DFT results

[LDA+SOC] LaOBr (No. 129), P = 1.5 GPa: calculated Eg = 3.20 eV [lab value: LaOBr (P4/nmm) at ambient pressure: band gap = 5.35 eV (powder, diffuse reflectance)]
[HSE06] AlB2-type MnB2 (P6/mmm), +1.12% shear strain between [0001] and [11-20]: calculated Eg = 0.00 eV [lab value: unstrained MnB2 (P6/mmm): band gap = 0 eV (a metal, no gap)]
[HSE06] Ba2CaSbBr2Cl (P4/mmm): calculated Eg = 1.70 eV
[HSE06] CdHfN2 (R-3m), +0.8% biaxial strain in the (0001) plane: calculated Eg = 2.79 eV
[LDA] Zn3Au4Sn (Im-3m): calculated Eg = 0.00 eV
[HISS+SOC] C15 NbCr2 (No. 227), under uniaxial strain of -1.6% in the [001] direction: calculated Eg = 0.00 eV
[PBEsol0] ordered Ga0.5Al0.5As0.5Sb0.5 (No. 160): calculated Eg = 1.12 eV
[DD-PBE0] Zn2SiO4-III (Pnma), -1% biaxial strain in the (010) plane: calculated Eg = 6.29 eV [lab value: unstrained Zn2SiO4 (willemite, R-3): band gap = 5.4 eV]
[PBE0] ordered Ga0.75Al0.25As (No. 160), cell parameters taken from Ga3AlP4: calculated Eg = 2.46 eV [lab value: Ga0.75Al0.25As (alloy, F-43m): band gap = 1.81 eV (film, 300 K, direct, reflectivity)]
[r2SCAN+rVV10] Pb4SnSTe4 (No. 166), under biaxial strain of +2% in the (10-10) plane, other dimensions fixed: calculated Eg = 0.54 eV
[PBE0] MgPb4Se4S (Immm): calculated Eg = 1.37 eV
[HISS] YIrZn (No. 63): calculated Eg = 0.00 eV
[BEEF-vdW] Sr2CrNbO6 (C2/m), +1% uniaxial strain along [010] (remark: not the ground state): calculated Eg = 0.91 eV [lab value: unstrained Sr2CrNbO6 (Fm-3m): band gap = 2.36 eV (diffuse reflectance)]
[HSEsol] In2GaTe2Se (P-3m1), +1.5% biaxial strain in the (11-20) plane: calculated Eg = 0.00 eV
[r2SCAN] Si3C (P3m1), at 10 GPa: calculated Eg = 0.00 eV
[r2SCAN+SOC] Ba2Zn4Bi3P (No. 21), under biaxial strain of +3% in the (001) plane, other dimensions fixed: calculated Eg = 0.00 eV
[GFN1-xTB (tight binding)] wurtzite BN, under uniaxial strain of +1.2% in the [11-20] direction: calculated Eg = 9.44 eV [lab value: unstrained BN (phase not stated): band gap = 6.4 eV (300 K, indirect)]
[r2SCAN+SOC] ZrZn2 (No. 189): calculated Eg = 0.00 eV [lab value: ZrZn2 (Fd-3m): band gap = 0 eV (a metal, no gap)]
[RS-DDH] 2H-SnS2 (P-3m1), +0.75% shear strain between [1-100] and [0001]: calculated Eg = 2.31 eV [lab value: unstrained SnS2 (CdI2 type, P-3m1): band gap = 2.21 eV (indirect, optical absorption)]
[HSE06+D3(BJ)] HfSn2S4Se2 (No. 8), under biaxial strain of +2.4% in the (001) plane, other dimensions fixed: calculated Eg = 1.08 eV
[r2SCAN+SOC] Zr4Si3Ge5 (Cm): calculated Eg = 0.00 eV
[HSE06] ordered Mg0.5Cd0.25Zn0.25O (No. 166), +3% uniaxial deformation along [0001], cell otherwise fixed: calculated Eg = 3.16 eV
[HSE06+D3(BJ)] ordered Zr0.5Ti0.5Te2 (No. 12), under uniaxial strain of -1.2% in the [100] direction: calculated Eg = 0.00 eV
[B1WC] PbAl2O4 (P6322): calculated Eg = 4.39 eV